Simulation summary

[r²SCAN+rVV10] IrSbTe (P2_13, cubic): ρ = 11.03 g cm⁻³, energy relative to competing phases = -99 meV atom⁻¹, cohesive energy per atom = 4.74 eV/atom; vs lab value: density 11.2 g/cm³ (pyrite type, 298 K, ordered, X-ray density)
[r²SCAN+rVV10] zinc beryllium telluride (ZnBe3Te4) (I-42m, tetragonal): E_form = -0.47 eV/atom
[r²SCAN+U] titanium tungsten oxide (Ti9W2O24) (P2_1, monoclinic): volume per atom = 10.8 A^3/atom
[DFT-r2SCAN] Sc3InHfN5 (R3m): volume per atom = 11.7 A^3/atom
[DFT-r2SCAN] CoNiSi (Pnma) (remark: the magnetic order is undecided): net spin moment = 0.00 μ_B/atom
[DFT-r2SCAN] calcium titanium oxide (CaTi4O6) (Cmcm, orthorhombic): B0 = 193 GPa
[r²SCAN+D4] Bi2SbTe3 (P-3m1, trigonal): volume per atom = 34.5 A^3/atom
[DFT-PBEsol] La2Au (Pnma), (210) surface: workfunction = 3.02 eV
[DFT-r2SCAN] Rb2NaPO4 (P2_13, cubic): E_form = -2.34 eV/atom
[DFT-r2SCAN] Ni5GaTe2 (I4/mmm), (001) surface, slab: large: energy of adsorption of CO (r²SCAN meta-GGA) = 0.07 eV
[r²SCAN+rVV10] CsMgH3 (Pmmn): shear modulus = 18 GPa, Young's modulus E = 42 GPa
[r²SCAN+rVV10] KBa6CaBi3Te3 (R3, rhombohedral): energy relative to competing phases = 44 meV atom⁻¹
[DFT-HSE06] Cs6ZrTeF8 (Fm-3m, cubic): calculated electronic band gap = 2.63 eV
[DFT-r2SCAN] Ti4O3N (Pm-3m): calculated electronic band gap = 0.00 eV
[DFT-HSE06] gallium chromium rhodium oxide (GaCr2RhO6) (C2/c, monoclinic): net spin moment = 0.00 μ_B/atom
[DFT-r2SCAN] strontium lanthanum telluride (Sr2LaTe3) (I4/mmm, tetragonal), (110) face: workfunction = 2.44 eV
[DFT-r2SCAN] K2Ir2Pt2GaAs3 (C2, monoclinic): volume per atom = 21.9 A^3/atom
[r²SCAN+rVV10] Cu2BeSiTe4 (Pmn2_1, orthorhombic): calculated smallest direct gap = 0.69 eV
[DFT-r2SCAN] osmium zirconium silicide (Os2ZrSi) (Fm-3m, cubic): ρ = 13.79 g cm⁻³, energy relative to competing phases = 236 meV atom⁻¹, cohesive energy per atom = 7.10 eV/atom
[DFT-PBEsol] thorium iron phosphide (ThFe4P12) (Im-3, cubic): E_form = -0.81 eV/atom
[DFT-r2SCAN] cobalt indium nitride (Co3InN) (Pm-3m, cubic): E_form = 0.00 eV/atom
[DFT-r2SCAN] intermetallic Ta3Ag (C2/m, monoclinic): volume per atom = 17.9 A^3/atom
[DFT-HSE06] Al2GeSb2SiO12 (Cmm2, orthorhombic): calculated smallest direct gap = 4.27 eV, calculated Eg^SOC = 4.28 eV
[r²SCAN+rVV10] aluminum telluride (Al2Te5) (C2/c, monoclinic): calculated electronic band gap = 1.01 eV
[DFT-PBEsol] TaV3Te2 (C2/m): shear modulus = 62 GPa, Young's modulus E = 158 GPa
[r²SCAN+rVV10] HgCd35Te24Se12 (P-4m2, tetragonal): E_form = -0.54 eV/atom
[DFT-r2SCAN] barium lead hafnium oxide (Ba2PbHf2O7) (P4/nmm, tetragonal): net spin moment = 0.00 μ_B/atom
[DFT-r2SCAN] BaAl3O(BO3)3 (P2_13, cubic): volume per atom = 13.8 A^3/atom
[r²SCAN+U+rVV10] manganese indium gallium sulfide (MnInGaS4) (P3m1, trigonal): E_form = -0.81 eV/atom
[r²SCAN+U+rVV10] CuSO4 (Pnma): largest site-resolved magnetic moment = 0.76 μB, saturation magnetization = 0.00 T, energy change from FM to the most stable non-FM ordering = -9 meV per magnetic atom; vs lab value: ordered moment 1 μB (powder, for Cu, neutron diffraction)
[DFT-r2SCAN] Cu5Be10Co3Ga2O10 (P3m1) (remark: the magnetic order is undecided): net spin moment = 0.18 μ_B/atom
[r²SCAN+rVV10] Ba11Hf5S23 (P-1): E_form = -2.14 eV/atom